First-principles data

[WC] BAlNP(112̄0) surface (R3m), slab thickness = 4.7 Å: ionization energy = 5.15 eV
[vdW-DF-C09] Ga₂SeS (P3̄m1), two-dimensional crystal, 2L: ionization energy = 5.69 eV
[GGA-PBEsol] zinc-blende CdTe (F-43m), (110) surface, 4.5 Å film: ionization energy = 5.32 eV; vs experimental value: ionisation energy 5.8 eV ((110) face)
[PBEsol+D3] Hg₂SSe(112̄0) surface (P3m1), slab thickness = 8.7 Å: ionization energy = 5.69 eV
[GGA-PBEsol] HfZrSnSeS₅, two-dimensional crystal: ionization energy = 6.23 eV
[GGA-PBE] CsCNO(001) surface (Pnma), slab thickness = 11.2 Å: ionization energy = 5.66 eV
[GGA-PBE] Ga2CS (R3m), (11-20) surface, 7.0 Å film: ionization energy = 5.20 eV
[GGA-PBE] Cd₄SeTe₃(010) surface (Cm), slab thickness = 4.6 Å: ionization energy = 5.63 eV
[WC] MgZn3O4 (Amm2), (010) surface, 7.9 Å film: ionization energy = 5.92 eV
[GGA-PBEsol] LiSbSe₂(010) surface (Cm), slab thickness = 11.2 Å: ionization energy = 4.69 eV
[GGA-PBEsol] GaAl₄Sb₅(100) surface (Imm2), slab thickness = 8.7 Å: ionization energy = 4.82 eV
[GGA-PBE] orthorhombic ZnGeN₂(100) surface (Pna2₁), slab thickness = 8.2 Å: ionization energy = 5.28 eV
[HSE] GeBiSbTe4 (R3m), sheet, 1 layer (remark: doubtful): ionization energy = 5.50 eV
[rSCAN] InCl(001) surface (Cmcm), slab thickness = 13.4 Å: ionization energy = 5.21 eV
[AM05] Bi2Te3 (R-3m), sheet, 2 layers: ionization energy = 4.91 eV; vs experimental value: Bi2Te3 (R-3m): ionisation energy 5.3 eV (photoemission threshold)
[GGA-PBEsol] In₂AlP₂Sb(010) surface (Imm2), slab thickness = 8.5 Å: ionization energy = 4.67 eV
[GGA-PBE] HfTiO₄(100) surface (Pmn2₁), slab thickness = 5.8 Å: ionization energy = 7.69 eV
[GGA-PBEsol] In₂AlAs₃(112̄0) surface (P3m1), slab thickness = 4.2 Å: ionization energy = 5.29 eV
[GGA-PBEsol] rhombohedral WS₂, two-dimensional crystal, 2L (remark: doubtful): ionization energy = 5.09 eV; vs experimental value: WS2 (R3m): ionisation energy 5.74 eV (film, 1 layer)
[revPBE+D3(BJ)] PbGeO4 (Cmmm), (010) surface, 13.7 Å film: ionization energy = 7.25 eV
[GGA-PBE] Sn₃S₂Se₄, two-dimensional crystal: ionization energy = 6.15 eV
[HSE06@PBE] Ga3Se2S (Cm), sheet, 1 layer (remark: doubtful): ionization energy = 6.54 eV
[HSE] Ge₂PBr, two-dimensional crystal: ionization energy = 5.87 eV
[r²SCAN] Al₂PAs(110) surface (Pmn2₁), slab thickness = 10.2 Å: ionization energy = 5.75 eV